Calculated properties

Compound  Space group  System  measured  Functional  Result
CoRhGeO5  P21/c  no spin  -  r2SCAN  volume 9.4 Å³/atom
CaMg2N2  No. 164  -  band gap = 3.25 eV (powder, optical reflectance)  DD-r2SCANH  calculated band gap 3.96 eV
smithsonite (ZnCO3)  -  -  -  a hybrid's calculation of manganese's light (HSE06 ΔSCF on r2SCAN+U's structure, scaled to measurement)  energy of Mn²⁺'s emission 1.94 eV
Ti2W3N6  No. 193  -  -  r2SCAN  formation energy -1.03 eV/atom
UPt6Ga  No. 123  -  -  r2SCAN  density 18.67 g/cm³; energy above competing phases 44 meV/atom; cohesive energy 5.93 eV/atom; states at Fermi level 0.53 per eV per atom
Ca4Tc5O20  No. 15  -  -  r2SCAN  density 4.09 g/cm³; energy above competing phases 20 meV/atom; cohesive energy 5.44 eV/atom; states at Fermi level 0.25 per eV per atom
ScInN2  R-3m  -  -  r2SCAN  shear modulus 117 GPa; Young's modulus 293 GPa
La2Ru  Pnma  -  -  r2SCAN  density 7.52 g/cm³; energy above competing phases -31 meV/atom; cohesive energy 5.04 eV/atom; states at Fermi level 0.61 per eV per atom